Task: estimate the DFT (PBE) result for MgO (magnesium oxide) (-2.4% biaxial strain in the (111) plane).
Answer: hole mass (harmonic mean over directions) 0.862 m_e, energy relative to the unstrained cell 14.12 meV/atom and mean in-plane stress, positive in tension -10.06 GPa

Q: What does DFT (PBE) give for rutile rhodium dioxide (-3% biaxial strain in the (110) plane)?
A: The volume is 10.2 Å³ per atom.

In experiments on Mo (Im-3m) at ambient pressure, the volume is 15.57 Å³/atom (diffraction).
Q: What does r2SCAN meta-GGA give for Mo (molybdenum) (at 10 GPa)?
A: The volume is 15.1 Å³ per atom.

Task: estimate the BLYP result for B1 zirconium carbide (+1.5% biaxial strain in the (001) plane).
Answer: computed band gap 0.00 eV

Q: What does PET-OMat-S (machine-learned potential) give for ScAlN2 (space group R3m)?
A: The formation energy is -1.44 eV per atom.

Task: estimate the DFT (PBE) result for InBP2 (space group P-4m2, #115).
Answer: volume 18.1 Å³ per atom

Q: What does PET-OMAD-S (machine-learned potential) give for gersdorffite (nickel arsenic sulfide) (space group P2_13, #198)?
A: The bulk modulus is 119 GPa.

Q: What does revPBE give for rock-salt BaTe (space group Fm-3m) (+1% biaxial strain in the (001) plane)?
A: The hole mass (harmonic mean over directions) is 0.293 m_e.